r²SCAN run on potassium silver platinum fluoride (KAgPtF₆) (space group P312, trigonal) finished: elastic constant C33 = 19.37 GPa, elastic constant C44 = 12.45 GPa, Poisson's ratio (Hill average) = 0.353, longitudinal speed of sound in a polycrystal = 2.783 km/s, transverse speed of sound in a polycrystal = 1.327 km/s, elastic Debye temperature = 171.2 K
PBEsol run on CrRhPd6 (space group P4/mmm) (remark: doubtful) finished: density of states within about 0.4 eV of the Fermi level = 1.459 states/eV per atom, shear modulus (Hill average) = 77.66 GPa, Young's modulus (Hill average) = 206.9 GPa, elastic constant C11 = 345.7 GPa, elastic constant C12 = 105.0 GPa, elastic constant C13 = 171.8 GPa
r²SCANh run on Pb4CdS2Se3 (space group R3m), at 8 GPa (remark: doubtful) finished: computed smallest direct gap = 0.740 eV
r²SCAN0 run on Cd1 Ge1 Rb2 Se4 (space group I4̄, tetragonal), shear strain of +1.5% between the [100] and [001] directions finished: computed band gap = 3.4 eV
HSE06 run on Ta5AgIn4 (space group P4/mmm) finished: computed band gap = 0.0 eV
HISS run on Zr6C (space group P-31m) finished: volume = 21 Å³ per atom
SevenNet-0 (machine-learned potential) run on hafnium niobium oxide (HfNbO₄) (space group I4̄m2, tetragonal) finished: volume = 14 Å³ per atom
r²SCAN run on C1 Cr1 N2 V2 (space group Fmmm, orthorhombic), -0.5% isotropic strain within the (001) plane (remark: doubtful) finished: net moment = 0.0 μB per atom
MACE-MPA-0 (machine-learned potential) run on RbCuMnTe2 (space group I-4m2), +1.2% uniaxial strain along [001] finished: energy relative to the unstrained cell = 0.351 meV/atom, uniaxial stress, positive in tension = 0.319 GPa
PBEsol+D3(BJ)+SOC run on iridium monoboride (space group Cmcm, orthorhombic), -1.5% isotropic strain within the (010) plane finished: volume = 10 Å³ per atom
PBEsol+DMFT run on titanium gallium sulfide (Ti₄GaS₈) (space group F4̄3m, cubic) finished: largest lasting moment of a d shell in the paramagnet = 0.288 μB, largest instantaneous moment of a d shell = 1.492 μB, mass enhancement of the quasiparticles = 1.302
PBE0 run on barium indium oxide (Ba₃In₂O₆) (space group I4/mmm, tetragonal) finished: computed band gap = 2.9 eV [experiment: band gap 2.8 eV (tetragonal, powder)]
r²SCAN run on O5 Pr2 S2 Zr2 (space group I4/mmm, tetragonal) (remark: doubtful: the cell isn't fully relaxed) finished: largest spin moment on one atom = 1.872 μB
MACE-MPA-0 (machine-learned potential) run on As1 In3 S3 (space group Cm, monoclinic), -0.75% isotropic strain within the (010) plane finished: energy relative to the unstrained cell = 0.598 meV/atom, mean in-plane stress, positive in tension = -0.444 GPa
SevenNet-l3i5 (machine-learned potential) run on double perovskite Sr2AlTaO6 (space group Fm-3m), +2% uniaxial strain along [110] finished: volume = 12 Å³ per atom
HSE06 run on Ba-Mg compound Ba₅Mg (space group P4/mmm, tetragonal) finished: energy of formation = 0.0 eV per atom